First-principles data

formula & symmetry & case & lab value & method & remark & formation energy from the elements [eV atom⁻¹] \\
\hline
sodium lithium zinc telluride (NaLiZn$_{3}$Te$_{4}$) & F-43m, no. 216 & 2 + 2 superlattice & - & PET-OMAD-S (machine-learned potential) & - & -0.5 \\
intermetallic Nb$_{2}$Mo$_{4}$IrPt & Pm, no. 6 & - & - & PET-OMat-S (machine-learned potential) & - & -0.2 \\
Mn$_{2}$Fe$_{2}$Pt$_{2}$CoNi & Pm, no. 6 & 1 + 1 superlattice & - & MACE-MPA-0 (machine-learned potential) & - & 0.0 \\
intermetallic AgAuCu$_{2}$Sn$_{2}$ & P4/mmm, no. 123 & 2 + 2 superlattice & - & LAK & doubtful: it includes the strain energy of another functional's geometry & 0.1 \\
Ru2Co2Zn2SiGe & P-4m2 & 2 + 2 superlattice & - & LDA & doubtful: it includes the strain energy of another functional's geometry & -0.3 \\
tetragonal Co2NiIrAl4 & #123 & (1,1) superlattice & - & PET-OMat-S (machine-learned potential) & - & -0.7 \\
cadmium mercury oxide (CdHgO$_{2}$) & P3m1, no. 156 & - & - & PBE+D3 & - & -0.6 \\
Ga$_{3}$As$_{2}$Bi & I-4m2, no. 119 & - & - & MACE-MPA-0 (machine-learned potential) & - & -0.2 \\
cadmium magnesium telluride (CdMgTe$_{2}$) & I-42d, no. 122 & - & - & PET-OMat-S (machine-learned potential) & - & -0.7 \\
tungsten sulfide (WS$_{2}$) & - & 2D sheet & - & r2SCAN+rVV10 & doubtful: it includes the strain energy of another functional's geometry & -0.9 \\
intermetallic BaSrPt$_{2}$Al$_{2}$ & Pmm2, no. 25 & 2 + 2 superlattice & - & PET-OMat-S (machine-learned potential) & - & -0.8 \\
chromium iron carbide (CrFeC$_{2}$) & P-6m2, no. 187 & - & - & PET-OMat-S (machine-learned potential) & - & 0.3 \\
Cd$_{2}$Zn$_{2}$S$_{3}$Te & Pmm2, no. 25 & - & - & r²SCAN & doubtful: it includes the strain energy of another functional's geometry & -0.8 \\
intermetallic CoPtCu & Imm2, no. 44 & - & - & PET-OMat-S (machine-learned potential) & - & 0.0 \\
chalcopyrite CdGeAs$_{2}$ & I-42d, no. 122 & - & formation enthalpy = -64.8 kJ/mol & revPBE & doubtful: it includes the strain energy of another functional's geometry & -0.1 \\
silver indium gallium selenide (Ag$_{2}$InGaSe$_{4}$) & I-4, no. 82 & 1 + 1 superlattice & - & GGA-PBEsol & - & -0.4 \\
MoSSe & - & sheet & - & PBE+D3(BJ) & - & -0.7 \\
Hf4CN3 & C2/m & - & - & vdW-DF-cx & - & -1.9 \\
indium gallium sulfide (InGaS$_{2}$) & - & 2D sheet & - & PET-OMat-S+D3(BJ) (machine-learned potential) & - & -0.6 \\
TaNbO4F2 & P4/mmm & 1 + 1 superlattice & - & r²SCAN & doubtful: it includes the strain energy of another functional's geometry & -3.0 \\
TaNbW$_{2}$C$_{2}$N$_{2}$ & Pm, no. 6 & 2 + 2 superlattice & - & GGA-PBEsol & - & -0.8 \\
HCdOCl & P6$_{3}$mc, no. 186 & - & formation enthalpy = -119 kcal/mol (298 K) & SevenNet-l3i5 (machine-learned potential) & - & -1.1 \\
Ga$_{2}$TeSe & - & 2D sheet & - & PBE+D3 & doubtful: it includes the strain energy of another functional's geometry & -0.4 \\
yttrium tantalum niobium oxide (Y$_{2}$TaNbO$_{8}$) & P-4m2, no. 115 & 2 + 2 superlattice & - & GGA-PBEsol & - & -3.2 \\
intermetallic HfCo$_{2}$ & Fd-3m, no. 227 & - & formation enthalpy = -118.2 kJ/mol (298 K, direct synthesis calorimetry) & TPSS & - & -0.4 \\
Zr$_{4}$C$_{2}$SeS & P-3m1, no. 164 & 2 + 2 superlattice & - & r²SCAN & - & -1.5 \\
CsK$_{3}$Cd$_{2}$Hg$_{2}$Sb$_{4}$ & P2/m, no. 10 & 2 + 2 superlattice & - & GGA-PBE & - & -0.4 \\
intermetallic Hf$_{3}$Ta$_{3}$Ti$_{2}$ & Pmmm, no. 47 & 1 + 1 superlattice & - & rSCAN & doubtful: it includes the strain energy of another functional's geometry & 0.2 \\
titanium gallium aluminum antimonide (TiGaAl$_{2}$Sb$_{4}$) & P-4m2, no. 115 & - & - & GGA-PBE & - & 0.0 \\
hafnium tantalum niobium carbide (HfTaNbC$_{3}$) & P3m1, no. 156 & - & - & revPBE & doubtful: it includes the strain energy of another functional's geometry & -0.8 \\
yttrium niobium oxide (YNbO$_{4}$) & I-4m2, no. 119 & - & - & optB88-vdW & doubtful: it includes the strain energy of another functional's geometry & -3.4 \\
CdZn$_{3}$Se$_{2}$Te$_{2}$ & P3m1, no. 156 & - & - & PET-OMat-S+D3(BJ) (machine-learned potential) & - & -0.4 \\